Na<sub>6</sub>Cl<sub>5</sub>Br (space group Cmmm), (010) biaxial strain, ε = -1%
functional: DFT (PBE)
length of lattice vector a: 5.694 Å
cell length b: 17.31 Å
c-axis lattice parameter: 5.690 Å
density ρ: 2.340 g/cm^3
nearest-neighbor distance averaged over all atoms: 2.830 Å
smallest first-neighbour distance of sodium: 2.800 Å

PbGe2SeTe2 (space group P3m1)
functional: DFT (PBEsol)
m<sub>e</sub>*: 0.18 m_0

ordered AlAs<sub>0.5</sub>Sb<sub>0.5</sub> (space group P-4m2), -3% [100] uniaxial strain, lateral dimensions fixed
functional: DFT (PBEsol)
nearest-neighbor distance averaged over all atoms: 2.503 Å
smallest first-neighbour distance of aluminum: 2.464 Å
largest Al–ligand distance in the first coordination shell: 2.611 Å

L12 NiAu<sub>3</sub>
functional: PET-OMat-S (machine-learned potential)
longitudinal wave velocity of the polycrystalline aggregate: 3.290 km/s
polycrystalline shear wave velocity: 1.226 km/s
Debye temperature from elastic constants: 163.9 K

La<sub>3</sub>Mg (space group Pm-3m)
functional: optB88-vdW
formation enthalpy: -0.04 eV/atom

ordered Mg<sub>0.75</sub>Cd<sub>0.25</sub>S (space group P-43m), (111) biaxial strain, ε = -4.5%
functional: SevenNet-l3i5 (machine-learned potential)
cell volume per atom: 22.5 A^3/atom

Sr<sub>5</sub>Re<sub>5</sub>Si<sub>6</sub> (space group Cm)
functional: AM05
calculated VBM–CBM gap: 0.00 eV

TiTa<sub>2</sub>IrCo<sub>8</sub> (space group Cm), (001) biaxial strain, ε = -2%
functional: DFT (PBE)
length of lattice vector a: 8.763 Å
cell length b: 5.093 Å
c-axis lattice parameter: 6.385 Å
density ρ: 12.51 g/cm^3
nearest-neighbor distance averaged over all atoms: 2.511 Å
smallest first-neighbour distance of tantalum: 2.507 Å

HfZr2NbO8 (space group Pmm2), +2% biaxial strain in the (001) plane, other dimensions held
functional: DFT (PBEsol)
remark: doubtful
mean density of states in a window of roughly ±0.4 eV centred on E<sub>F</sub>: 0.251 states/eV per atom

CsKCr<sub>4</sub>O<sub>9</sub> (space group C2/m)
functional: PBE+U
formation enthalpy: -2.00 eV/atom

B2 HfCo (space group Pm-3m), at a pressure of 12 GPa
functional: DFT (PBEsol)
remark: not the ground state
length of lattice vector a: 3.042 Å
density ρ: 14.01 g/cm^3
nearest-neighbor distance averaged over all atoms: 2.634 Å
smallest first-neighbour distance of cobalt: 2.634 Å
largest Co–ligand distance in the first coordination shell: 2.634 Å
relative volume change: -6.494 %
experiment: HfCo (primitive cubic, Pm-3m) at ambient pressure: a = 3.165 Å (powder, mechanically alloyed)

Al5GaSb6 (space group P31m)
functional: PET-MAD-S 1.6 (machine-learned potential)
formation enthalpy: -0.25 eV/atom

K<sub>2</sub>CuSb (space group Cmcm)
functional: DFT (PBE)
formation enthalpy: -0.33 eV/atom

CsAsTe<sub>2</sub> (space group P4/mbm)
functional: DFT (PBEsol)
formation enthalpy: -0.24 eV/atom

BN (space group Fmm2), (010) biaxial strain, ε = +3%
functional: rev-vdW-DF2
cell volume per atom: 9.6 A^3/atom
experiment: unstrained BN (F-43m): volume 5.91 Å³/atom (diffraction)

Pt<sub>6</sub>ZnSn (space group P4/mmm), -1.2% [001] uniaxial strain
functional: DFT (PBE)
average Poisson strain: 0.467 %

Ca<sub>2</sub>Hg<sub>3</sub>Sn (space group R-3m)
functional: r2SCAN meta-GGA
remark: doubtful: the k-mesh, or the interpolation on it, may be too coarse
mean density of states in a window of roughly ±0.2 eV centred on E<sub>F</sub>: 0.432 states/eV per atom

LiInF<sub>4</sub> (space group R-3m), at a pressure of 2.5 GPa
functional: DFT (PBE)
cell volume per atom: 11.7 A^3/atom
experiment: LiInF4 (Pbcn) at ambient pressure: volume 11.54 Å³/atom (diffraction)

cubic NbN
functional: DFT (PBE)
cell volume per atom: 10.8 A^3/atom
experiment: volume 10.50 Å³/atom (diffraction)

ordered ZrSi<sub>0.5</sub>Ge<sub>0.5</sub> (space group Pmmm)
functional: r2SCAN meta-GGA
formation enthalpy: -0.60 eV/atom

HfV2W3 (space group Cmmm)
functional: DFT-LDA
density ρ: 15.22 g/cm^3
nearest-neighbor distance averaged over all atoms: 2.590 Å
length of lattice vector a: 3.091 Å
cell length b: 4.515 Å
c-axis lattice parameter: 13.00 Å
avg. NN distance at the Hf site (14 neighbors): 2.981 Å

ordered W<sub>0.5</sub>Mo<sub>0.5</sub> (space group Cmme), (001) biaxial strain, ε = -0.8%
functional: EAM (force field)
cell volume per atom: 15.6 A^3/atom

elpasolite Cs2LiYCl6 (space group Fm-3m), +2% uniaxial strain along [110], other dimensions held
functional: GLLB-SC
calculated minimum vertical band gap: 8.459 eV
experiment: unstrained Cs2LiYCl6 (Fm-3m): band gap 7.5 eV (estimate from optical spectroscopy)

In<sub>2</sub>SbCl (space group Pmn2<sub>1</sub>), +1% [010] uniaxial strain
functional: DFT (PBEsol)
largest In–ligand distance in the first coordination shell: 3.215 Å
average Poisson strain: -0.262 %